Computed values

With r2SCAN+rVV10, we obtain for NbCo2As3 (space group Pnma, No. 62) a volume per atom of 14.7 Å³ per atom. With r²SCAN, we obtain for Mn22CoB6 (space group C2) a volume per atom of 11.1 Å³ per atom. With r2SCAN+rVV10, we obtain for BiPtO4 (space group C2/m, No. 12) a volume per atom of 13.3 Å³ per atom. Calculations on Y4O5 (space group Pbca) with r²SCAN yield a volume per atom of 16.8 Å³ per atom. With r2SCAN+U, we obtain for VBrF2 (space group I4_1/amd, No. 141) a volume per atom of 20.3 Å³ per atom. With r2SCAN+rVV10, we obtain for Zn2SnO3(CO3) (space group P-1) a volume per atom of 10.7 Å³ per atom. Calculations on Mo3O5 (space group Pnma, No. 62) (no spin) with r²SCAN yield a volume per atom of 12.4 Å³ per atom. Calculations on ZrFeRu2B2 (space group P-6m2) with r²SCAN yield a volume per atom of 12.9 Å³ per atom. Calculations on NiPd2 (space group Pnma, No. 62) with r²SCAN yield a volume per atom of 13.8 Å³ per atom. Calculations on Nb3Cr2In (space group P-1, No. 2) with r²SCAN yield a volume per atom of 17.0 Å³ per atom. With r2SCAN+rVV10, we obtain for Hf3P4 (space group Amm2, No. 38) a volume per atom of 17.5 Å³ per atom. Calculations on BaPrZnSbO6 (space group Pc, No. 7) with r²SCAN yield a volume per atom of 13.2 Å³ per atom. When Ga2O3 (C2/m) is measured, the volume is 10.44 Å³/atom (273 K, diffraction). With r²SCAN, we obtain for Ga2O3 (space group Im-3m, No. 229) a volume per atom of 10.9 Å³ per atom. With r²SCAN, we obtain for Li2P4S11 (space group C2) a volume per atom of 23.1 Å³ per atom. With r2SCAN+rVV10, we obtain for ErZrSbO5 (space group Pcca) a volume per atom of 13.2 Å³ per atom. Calculations on Cu2SiO3(SeO3) (space group P-1, No. 2) with r2SCAN+rVV10 yield a volume per atom of 12.8 Å³ per atom. With r2SCAN+rVV10, we obtain for CuAu2GeP2 (space group R-3m, No. 166) a volume per atom of 20.1 Å³ per atom. With r2SCAN+rVV10, we obtain for Zr4AlSb5 (space group P2_1, No. 4) a volume per atom of 23.1 Å³ per atom. Calculations on CuFeCrO3 (space group P-1, No. 2) with r2SCAN+U yield a volume per atom of 10.3 Å³ per atom. Calculations on TlLaTe2 (space group Fm-3m) with r2SCAN+rVV10 yield a volume per atom of 31.5 Å³ per atom. When SnSe (Fm-3m) is measured, the volume is 27.27 Å³/atom (diffraction). With vdW-DF3-opt2, we obtain for rock-salt SnSe a volume per atom of 27.2 Å³ per atom. With r2SCAN+rVV10, we obtain for Fe4S3 (space group P-1, No. 2) a volume per atom of 17.3 Å³ per atom. Calculations on Ni4Pd (space group I4/m, No. 87) with r2SCAN+rVV10 yield a volume per atom of 11.4 Å³ per atom. With r2SCAN+rVV10, we obtain for MgZrSnO4 (space group P21/c) a volume per atom of 13.4 Å³ per atom. With r2SCAN+U+rVV10, we obtain for Y2BiNiO6 (space group P1, No. 1) a volume per atom of 13.5 Å³ per atom. With r²SCAN, we obtain for LiBe3BO5 (space group P21) a volume per atom of 7.0 Å³ per atom. With r2SCAN+rVV10, we obtain for Nb4P3N (space group P-6m2) a volume per atom of 14.7 Å³ per atom. Calculations on InZr3N5 (space group Pmma, No. 51) with r²SCAN yield a volume per atom of 13.6 Å³ per atom. Calculations on La2Sn2O5 (space group R-3m, No. 166) with r2SCAN+rVV10 yield a volume per atom of 18.4 Å³ per atom. Calculations on ZrTi2CdC2 (space group P63/mmc) with r²SCAN yield a volume per atom of 14.5 Å³ per atom. Calculations on Li2(B2H7)(BH4) (space group Cmmm, No. 65) with r²SCAN yield a volume per atom of 8.4 Å³ per atom. Calculations on ZnInSbTe (space group P3m1, No. 156) with r²SCAN yield a volume per atom of 32.2 Å³ per atom.